Simulation summary

| Crystal | Space group | System | experiment | Method | Result |
|---|---|---|---|---|---|
| ordered W0.5Mo0.5N | Pmm2, No. 25 | - | - | PET-OMat-S (machine-learned potential) | GH 133.5 GPa; Young's modulus (Voigt–Reuss–Hill average) 355.7 GPa; isotropic Poisson ratio (VRH) 0.332; polycrystalline P-wave velocity 6.532 km/s; polycrystalline transverse sound velocity 3.275 km/s; θD^el 503.2 K |
| SnSr | Cmcm, No. 63 | - | - | PET-OMAD-S (machine-learned potential) | GH 20.10 GPa; Young's modulus (Voigt–Reuss–Hill average) 50.22 GPa; isotropic Poisson ratio (VRH) 0.249; polycrystalline P-wave velocity 3.432 km/s; polycrystalline transverse sound velocity 1.983 km/s; θD^el 203.3 K |
| rock-salt stannous selenide | Fm-3m, No. 225 | - | SnSe (α, Pnma): shear modulus = 16 GPa, Young's modulus = 39 GPa, Poisson's ratio = 0.22 | PBEsol | GH 32.40 GPa; Young's modulus (Voigt–Reuss–Hill average) 81.49 GPa; elastic modulus C11 146.3 GPa; elastic modulus C12 10.81 GPa; elastic modulus C44 18.79 GPa; isotropic Poisson ratio (VRH) 0.257 |
| InAg2Hf | Fm-3m, No. 225 | - | - | PET-OMAD-S (machine-learned potential) | GH 24.77 GPa; Young's modulus (Voigt–Reuss–Hill average) 69.25 GPa; elastic modulus C11 119.8 GPa; elastic modulus C12 109.3 GPa; elastic modulus C44 59.79 GPa; isotropic Poisson ratio (VRH) 0.398 |
| 2H-aluminum monophosphide | - | - | - | PBEsol | GH 44.31 GPa; Young's modulus (Voigt–Reuss–Hill average) 113.6 GPa; elastic modulus C11 152.1 GPa; elastic modulus C12 60.91 GPa; elastic modulus C13 45.44 GPa |
| hafnium(IV) selenide | P21/c, No. 14 | - | - | PBEsol | GH 34.91 GPa; Young's modulus (Voigt–Reuss–Hill average) 87.29 GPa; isotropic Poisson ratio (VRH) 0.250; polycrystalline P-wave velocity 3.541 km/s; polycrystalline transverse sound velocity 2.043 km/s |
| Pd2AuCuSn | P3m1 | - | - | PET-MAD-S 1.6 (machine-learned potential) | GH 11.80 GPa; Young's modulus (Voigt–Reuss–Hill average) 34.28 GPa; elastic modulus C11 152.2 GPa; elastic modulus C12 118.8 GPa; elastic modulus C13 79.11 GPa; elastic modulus C33 215.5 GPa |
| L12 Au3Pt | - | - | - | PET-OMAD-S (machine-learned potential) | GH 27.73 GPa; Young's modulus (Voigt–Reuss–Hill average) 79.27 GPa; frequency of the highest optical mode at Γ in the computed cell 162.8 cm-1; alloy formation energy referenced to the Fm-3m phases of platinum and gold 30.22 meV atom⁻¹; isotropic Poisson ratio (VRH) 0.429; polycrystalline P-wave velocity 3.355 km/s |
| HfTa2C3 | P-3m1 | - | - | PET-OMat-S (machine-learned potential) | GH 189.4 GPa; Young's modulus (Voigt–Reuss–Hill average) 464.1 GPa; elastic modulus C11 520.1 GPa; elastic modulus C12 145.2 GPa; elastic modulus C13 176.5 GPa; elastic modulus C33 493.3 GPa |
| RuCuTi2 | P4/mmm | - | - | MACE-MPA-0 (machine-learned potential) | GH 55.43 GPa; Young's modulus (Voigt–Reuss–Hill average) 147.3 GPa; elastic modulus C11 226.4 GPa; elastic modulus C12 125.1 GPa; elastic modulus C13 114.5 GPa; elastic modulus C33 160.2 GPa |
| aluminium antimonide | F-43m, No. 216 | - | shear modulus = 31.9 GPa, Young's modulus = 83 GPa (polycrystal, 298 K), C11 = 89.39 GPa (sphalerite, 300 K, ultrasonic wave propagation), C12 = 43.41 GPa (zinc blende, 300 K), C44 = 41.55 GPa (sphalerite, 300 K, ultrasonic wave propagation), Poisson's ratio = 0.268 (isotropic average of measured elastic constants) | PBEsol | GH 29.27 GPa; Young's modulus (Voigt–Reuss–Hill average) 74.37 GPa; elastic modulus C11 81.12 GPa; elastic modulus C12 40.38 GPa; elastic modulus C44 37.33 GPa; isotropic Poisson ratio (VRH) 0.270 |
| hieratite (KSF) | - | - | - | PBEsol | GH 10.93 GPa; Young's modulus (Voigt–Reuss–Hill average) 28.27 GPa; elastic modulus C11 36.17 GPa; elastic modulus C12 16.05 GPa; elastic modulus C44 11.55 GPa |
| Al2InP2As | I-4m2, No. 119 | - | - | GFN1-xTB (tight binding) | GH 27.59 GPa; Young's modulus (Voigt–Reuss–Hill average) 73.00 GPa; elastic modulus C11 111.9 GPa; elastic modulus C12 42.00 GPa; elastic modulus C13 57.84 GPa; elastic modulus C33 82.18 GPa |
| InAlN2 | R-3m | - | - | PBEsol | GH 134.7 GPa; Young's modulus (Voigt–Reuss–Hill average) 334.2 GPa; elastic modulus C11 411.4 GPa; elastic modulus C12 133.4 GPa; elastic modulus C13 93.30 GPa |
| Pb | Fm-3m | - | shear modulus = 5.5 GPa (fcc), Young's modulus = 16 GPa (thin rod), C11 = 49.5 GPa (fcc, single crystal, 298 K), C12 = 40.9 GPa (single crystal), C44 = 15 GPa (cubic, single crystal, 298 K, adiabatic), Poisson's ratio = 0.44 (fcc) | PET-OMAD-S (machine-learned potential) | GH 8.08 GPa; Young's modulus (Voigt–Reuss–Hill average) 22.66 GPa; elastic modulus C11 44.44 GPa; elastic modulus C12 36.13 GPa; elastic modulus C44 12.57 GPa; isotropic Poisson ratio (VRH) 0.403 |
| Ru2ScZr | P4/mmm, No. 123 | - | - | PET-OMAD-S (machine-learned potential) | GH 71.31 GPa; Young's modulus (Voigt–Reuss–Hill average) 186.7 GPa; frequency of the highest optical mode at Γ in the computed cell 267.6 cm-1; energy relative to the composition-weighted average of ZrRu and ScRu in their Pm-3m forms -61.42 meV atom⁻¹; isotropic Poisson ratio (VRH) 0.309; polycrystalline P-wave velocity 5.468 km/s |
| Al2YInN4 | I-4, No. 82 | - | - | PBEsol | GH 57.76 GPa; Young's modulus (Voigt–Reuss–Hill average) 154.3 GPa; elastic modulus C11 224.0 GPa; elastic modulus C12 128.2 GPa; elastic modulus C13 139.2 GPa |
| GaCaSiH | P3m1, No. 156 | - | - | PBEsol | GH 45.35 GPa; Young's modulus (Voigt–Reuss–Hill average) 108.4 GPa; elastic modulus C11 164.0 GPa; elastic modulus C12 45.71 GPa; elastic modulus C13 24.13 GPa; elastic modulus C33 69.61 GPa |
| diamond (carbon) | - | at 4 gigapascals | C (diamond, Fd-3m) at ambient pressure: shear modulus = 536 GPa (Voigt average of single-crystal constants), Young's modulus = 1141 GPa, C11 = 1076 GPa (single crystal, 298 K, adiabatic), C12 = 125 GPa (single crystal, 298 K, adiabatic), C44 = 576 GPa (300 K), Poisson's ratio = 0.07 (298 K) | PET-OMAD-S (machine-learned potential) | GH 477.8 GPa; Young's modulus (Voigt–Reuss–Hill average) 1053 GPa; elastic modulus C11 981.1 GPa; elastic modulus C12 169.6 GPa; elastic modulus C44 533.0 GPa; isotropic Poisson ratio (VRH) 0.101 |
| InB3N4 | P-43m, No. 215 | - | - | PBE | GH 141.6 GPa; Young's modulus (Voigt–Reuss–Hill average) 359.9 GPa; elastic modulus C11 438.7 GPa; elastic modulus C12 172.9 GPa; elastic modulus C44 147.8 GPa |